* ReS8TaW2 (P-6m2): PBE+D3(BJ) ρ_calc 7.763 g/cm^3, mean NN distance 2.417 angstrom, unit-cell edge length a 3.205 angstrom, lattice constant c 23.84 angstrom, average nearest-neighbor distance at the 6-coordinate Re site 2.386 angstrom
* zinc-blende InP (F-43m), -2% biaxial strain in the (001) plane: PBEsol ρ_calc 4.879 g/cm^3, mean NN distance 2.527 angstrom, minimum distance from P to its nearest neighbors 2.527 angstrom, longest P bond length in the first coordination shell 2.527 angstrom, out-of-plane strain ε⊥ for the (001) orientation 2.202 % [experimental value: unstrained InP (F-43m): density 4.78 g/cm³ (single crystal, 298 K)]
* cubic O3SrTi: PBEsol ρ_calc 5.141 g/cm^3, mean NN distance 2.111 angstrom, unit-cell edge length a 3.899 angstrom, average nearest-neighbor distance at the 6-coordinate Ti site 1.949 angstrom [experimental value: density 5.1 g/cm³, a = 3.905 Å (perovskite, 298 K)]
* CHfOSr (P3m1): PBEsol ρ_calc 6.683 g/cm^3, mean NN distance 2.131 angstrom, unit-cell edge length a 3.743 angstrom, lattice constant c 6.022 angstrom, average nearest-neighbor distance at the 4-coordinate Hf site 2.155 angstrom
* AlAs2Ga (P3m1): PBEsol ρ_calc 4.499 g/cm^3, mean NN distance 2.451 angstrom, unit-cell edge length a 3.996 angstrom, lattice constant c 19.74 angstrom, average nearest-neighbor distance at the 4-coordinate As site 2.454 angstrom
* KAlSTe (Pmm2): r²SCAN ρ_calc 2.913 g/cm^3, mean NN distance 2.585 angstrom, unit-cell edge length a 3.896 angstrom, lattice constant b 4.246 angstrom, lattice constant c 7.777 angstrom, average nearest-neighbor distance at the 4-coordinate Al site 2.473 angstrom
* CaZnSeTe (R3m): PBEsol ρ_calc 4.119 g/cm^3, mean NN distance 2.588 angstrom, unit-cell edge length a 4.423 angstrom, lattice constant c 22.27 angstrom, average nearest-neighbor distance at the 4-coordinate Ca site 2.841 angstrom
* WSeTe (P-6m2): PBE+D3(BJ) ρ_calc 9.841 g/cm^3, mean NN distance 2.631 angstrom, unit-cell edge length a 3.385 angstrom, lattice constant c 13.28 angstrom, average nearest-neighbor distance at the 6-coordinate W site 2.631 angstrom
* AlIn3O6 (R3): PBE ρ_calc 6.485 g/cm^3, mean NN distance 2.017 angstrom, unit-cell edge length a 5.392 angstrom, lattice constant c 14.26 angstrom, average nearest-neighbor distance at the 6-coordinate In site 2.219 angstrom
* MoSe4Zr (P-6m2): rev-vdW-DF2 ρ_calc 6.138 g/cm^3, mean NN distance 2.625 angstrom, unit-cell edge length a 3.489 angstrom, lattice constant c 12.91 angstrom, average nearest-neighbor distance at the 6-coordinate Zr site 2.668 angstrom
* bcc Fe (Im-3m): PBEsol ρ_calc 8.582 g/cm^3, mean NN distance 2.412 angstrom, unit-cell edge length a 2.785 angstrom, average nearest-neighbor distance at the 8-coordinate Fe site 2.412 angstrom [experimental value: density 7.874 g/cm³ (alpha), a = 2.866 Å (bcc, powder XRD)]
* Cr2OTeBr2 (Pmm2): rev-vdW-DF2 ρ_calc 4.690 g/cm^3, mean NN distance 2.319 angstrom, unit-cell edge length a 3.245 angstrom, lattice constant b 5.627 angstrom, lattice constant c 7.899 angstrom, average nearest-neighbor distance at the 4-coordinate Te site 2.777 angstrom
* CK4MoO6 (C2): PBEsol ρ_calc 2.994 g/cm^3, mean NN distance 1.914 angstrom, unit-cell edge length a 12.00 angstrom, lattice constant b 5.974 angstrom, lattice constant c 6.623 angstrom, β angle of the conventional unit cell 122.7 deg
* TaSi2 (Cmcm): PBE ρ_calc 8.654 g/cm^3, mean NN distance 2.531 angstrom, unit-cell edge length a 3.564 angstrom, lattice constant b 14.27 angstrom, lattice constant c 3.578 angstrom, average nearest-neighbor distance at the 10-coordinate Ta site 2.722 angstrom [experimental value: TaSi2 (hexagonal, P6222): density 9.14 g/cm³ (theoretical density)]
* Mo2SSe3 (P3m1): PBE+D3(BJ) ρ_calc 6.685 g/cm^3, mean NN distance 2.486 angstrom
* CrFeP2Pd2 (P-62m): PBE ρ_calc 7.674 g/cm^3, mean NN distance 2.392 angstrom, unit-cell edge length a 6.322 angstrom, lattice constant c 7.177 angstrom, average nearest-neighbor distance at the 12-coordinate Pd site 2.706 angstrom
* HgAsSe3 (C2/m): PBE+D3(BJ) ρ_calc 6.605 g/cm^3, mean NN distance 2.438 angstrom, unit-cell edge length a 6.664 angstrom, lattice constant b 11.51 angstrom, lattice constant c 6.725 angstrom, β angle of the conventional unit cell 92.41 deg
* Al3As2InP2 (Pmm2): PBE ρ_calc 3.605 g/cm^3, mean NN distance 2.447 angstrom, unit-cell edge length a 4.038 angstrom, lattice constant b 4.052 angstrom, lattice constant c 11.47 angstrom, average nearest-neighbor distance at the 4-coordinate In site 2.591 angstrom
* Cu3Au-type Pt3Zn: PBEsol ρ_calc 18.61 g/cm^3, mean NN distance 2.738 angstrom, unit-cell edge length a 3.872 angstrom, average nearest-neighbor distance at the 12-coordinate Zn site 2.738 angstrom [experimental value: a = 3.893 Å (AuCu3 I type (L1_2))]
* AuNaTe (P63/mmc): PBEsol ρ_calc 7.361 g/cm^3, mean NN distance 2.924 angstrom, unit-cell edge length a 4.649 angstrom, lattice constant c 8.378 angstrom, average nearest-neighbor distance at the 6-coordinate Na site 3.405 angstrom [experimental value: a = 4.567, c = 8.483 Å (diffraction)]
* rock-salt InN, relaxed from Cmcm: PBE ρ_calc 8.198 g/cm^3, mean NN distance 2.354 angstrom, unit-cell edge length a 4.708 angstrom, minimum distance from In to any other atom 2.354 angstrom [experimental value: InN (hexagonal, P63mc): density 6.88 g/cm³ (298 K)]
* Ge4MoTi (P2/c): r²SCAN ρ_calc 7.749 g/cm^3, mean NN distance 2.587 angstrom, unit-cell edge length a 6.115 angstrom, lattice constant b 4.934 angstrom, lattice constant c 6.170 angstrom, β angle of the conventional unit cell 90.65 deg
* SbScSeTe2 (R3m): PBE+D3(BJ) ρ_calc 5.997 g/cm^3, mean NN distance 2.861 angstrom, unit-cell edge length a 4.056 angstrom, lattice constant c 29.20 angstrom, average nearest-neighbor distance at the 6-coordinate Sc site 2.829 angstrom
* Be5Pd (F-43m), +0.5% biaxial strain in the (110) plane: PBE ρ_calc 4.644 g/cm^3, mean NN distance 2.239 angstrom, minimum distance from Be to its nearest neighbors 2.111 angstrom, longest Be bond length in the first coordination shell 2.606 angstrom, out-of-plane strain ε⊥ for the (110) orientation -0.183 % [experimental value: unstrained Be5Pd (phase not stated): density 4.67 g/cm³ (X-ray density)]
* MoPtSe2Te2 (P3m1): PBE+D3(BJ) ρ_calc 8.810 g/cm^3, mean NN distance 2.604 angstrom, unit-cell edge length a 3.464 angstrom, lattice constant c 12.77 angstrom, average nearest-neighbor distance at the 6-coordinate Pt site 2.628 angstrom
* Cu2Sb-type Mn2Sb: PBE (remark: not the ground state) ρ_calc 7.775 g/cm^3, mean NN distance 2.693 angstrom, unit-cell edge length a 3.928 angstrom, lattice constant c 6.413 angstrom, mean first-shell distance at the Mn site 2.731 angstrom [experimental value: density 7 g/cm³, a = 4.078, c = 6.557 Å (Cu2Sb type)]
* NaSn2 (Fd-3m): PBEsol ρ_calc 4.952 g/cm^3, mean NN distance 3.041 angstrom, unit-cell edge length a 11.18 angstrom, minimum distance from Sn to any other atom 2.971 angstrom
* Cr2OTeI2 (Pmm2): r2SCAN+rVV10 ρ_calc 5.438 g/cm^3, mean NN distance 2.478 angstrom, unit-cell edge length a 3.515 angstrom, lattice constant b 5.189 angstrom, lattice constant c 8.394 angstrom, average nearest-neighbor distance at the 4-coordinate Te site 2.674 angstrom
* Al2O6PbSr (P4/mmm): r²SCAN ρ_calc 6.888 g/cm^3, mean NN distance 2.033 angstrom, unit-cell edge length a 3.786 angstrom, lattice constant c 7.481 angstrom, average nearest-neighbor distance at the 12-coordinate Pb site 2.631 angstrom
* S2MoO9 (Cmmm): PBEsol ρ_calc 3.709 g/cm^3, mean NN distance 1.680 angstrom, unit-cell edge length a 6.443 angstrom, lattice constant b 11.78 angstrom, lattice constant c 3.587 angstrom, average nearest-neighbor distance at the 6-coordinate S site 1.697 angstrom
* TaNbP2O10 (Pm): r²SCAN ρ_calc 4.577 g/cm^3, mean NN distance 1.692 angstrom, unit-cell edge length a 4.937 angstrom, lattice constant b 3.269 angstrom, lattice constant c 11.25 angstrom, β angle of the conventional unit cell 97.94 deg
* CsCl-type AgLa: r²SCAN ρ_calc 7.382 g/cm^3, mean NN distance 3.304 angstrom, unit-cell edge length a 3.815 angstrom, average nearest-neighbor distance at the 8-coordinate La site 3.304 angstrom [experimental value: a = 3.78 Å (CsCl type, 298 K)]